First-principles data

r²SCAN gives Mg₅CaP₄ (space group P3̄m1, no. 164) (remark: without LO-TO splitting) a highest phonon wavenumber at q = 0 (without LO–TO splitting) of 357 cm^-1.
r²SCAN gives K₃TbP₂O₈ (space group P2₁/m, no. 11) (remark: without LO-TO splitting) a highest phonon wavenumber at q = 0 (without LO–TO splitting) of 1108 cm^-1.
r²SCAN gives α-copper(II) orthovanadate (space group P1̄, no. 2) (remark: without LO-TO splitting) a highest phonon wavenumber at q = 0 (without LO–TO splitting) of 900 cm^-1.
r²SCAN gives rubidium hydroxide (RbOH) (space group Cmc2₁, no. 36) (remark: without LO-TO splitting) a highest phonon wavenumber at q = 0 (without LO–TO splitting) of 3603 cm^-1.
r²SCAN gives Y3ONSe2 (space group C2/m) (remark: without LO-TO splitting) a highest phonon wavenumber at q = 0 (without LO–TO splitting) of 613 cm^-1.
r2SCAN+U predicts that VZnSrF₆ (space group P312, no. 149) (remark: without LO-TO splitting) has a highest phonon wavenumber at q = 0 (without LO–TO splitting) of 443 cm^-1.
r2SCAN+rVV10 gives zirconium disulfide (ZrS₂) (space group P6₃mc, no. 186) (remark: without LO-TO splitting) a highest phonon wavenumber at q = 0 (without LO–TO splitting) of 352 cm^-1. In the lab, ZrS2 (P-3m1) shows a highest zone-centre phonon of 335 cm⁻¹ (Raman at room temperature).
r²SCAN gives double perovskite DyBa₂SbO₆ (remark: without LO-TO splitting) a highest phonon wavenumber at q = 0 (without LO–TO splitting) of 764 cm^-1.
r²SCAN predicts that shortite Na₂Ca₂C₃O₉ (remark: without LO-TO splitting) has a highest phonon wavenumber at q = 0 (without LO–TO splitting) of 1529 cm^-1. Experimentally, it has a highest zone-centre phonon of 1513 cm⁻¹ (295 K, Raman spectroscopy).
r2SCAN+rVV10 predicts that tantalum trisulfide (TaS₃) (space group C2/m, no. 12) (remark: without LO-TO splitting) has a highest phonon wavenumber at q = 0 (without LO–TO splitting) of 501 cm^-1.
r²SCAN gives Er(SeO3)F (space group P21/c) (remark: without LO-TO splitting) a highest phonon wavenumber at q = 0 (without LO–TO splitting) of 841 cm^-1.
r2SCAN+U gives maricite-type sodium iron phosphate (remark: without LO-TO splitting) a highest phonon wavenumber at q = 0 (without LO–TO splitting) of 1120 cm^-1.
PBEsol+U gives FeCuYBaO₅ (space group P4mm, no. 99) (remark: without LO-TO splitting) a highest phonon wavenumber at q = 0 (without LO–TO splitting) of 631 cm^-1. As measured, FeCuYBaO5 (alloy, P4/mmm) has a highest zone-centre phonon of 675 cm⁻¹ (300 K, Raman).
r2SCAN+rVV10 predicts that CaNa₆I₈ (space group Fm3̄m, no. 225) (remark: without LO-TO splitting) has a highest phonon wavenumber at q = 0 (without LO–TO splitting) of 196 cm^-1.
r²SCAN gives VSrAsO₆ (space group P3̄1c, no. 163) (remark: has imaginary modes; without LO-TO splitting) a highest phonon wavenumber at q = 0 (without LO–TO splitting) of 736 cm^-1.
r²SCAN predicts that SrVOF5 (space group Pbcm) (remark: without LO-TO splitting) has a highest phonon wavenumber at q = 0 (without LO–TO splitting) of 1082 cm^-1.
r2SCAN+rVV10 gives C₁₄H₁₄MnN₂O₅S₂ (space group C2/c, no. 15) (remark: without LO-TO splitting) a highest phonon wavenumber at q = 0 (without LO–TO splitting) of 3541 cm^-1.
r²SCAN gives BeZn₃S₄ (space group R3m, no. 160) (remark: without LO-TO splitting) a highest phonon wavenumber at q = 0 (without LO–TO splitting) of 594 cm^-1.
r²SCAN gives Al₂Ba₃N₄ (space group Pnna, no. 52) (remark: without LO-TO splitting) a highest phonon wavenumber at q = 0 (without LO–TO splitting) of 694 cm^-1.
r²SCAN predicts that Yb₃P₆O₆N₈ (space group P3̄, no. 147) (remark: without LO-TO splitting) has a highest phonon wavenumber at q = 0 (without LO–TO splitting) of 1230 cm^-1.
r²SCAN predicts that VAg₅O₄F₂ (space group Amm2, no. 38) (remark: without LO-TO splitting) has a highest phonon wavenumber at q = 0 (without LO–TO splitting) of 807 cm^-1.
r2SCAN+U gives Mn₄Y₈Ba₅O₂₁ (space group I4/m, no. 87) (remark: without LO-TO splitting) a highest phonon wavenumber at q = 0 (without LO–TO splitting) of 603 cm^-1.
r2SCAN+U gives MnMgP₂O₇ (space group C2, no. 5) (remark: without LO-TO splitting) a highest phonon wavenumber at q = 0 (without LO–TO splitting) of 1135 cm^-1.
r²SCAN predicts that Ho3PON4 (space group I4/mcm) (remark: has imaginary modes; without LO-TO splitting) has a highest phonon wavenumber at q = 0 (without LO–TO splitting) of 964 cm^-1.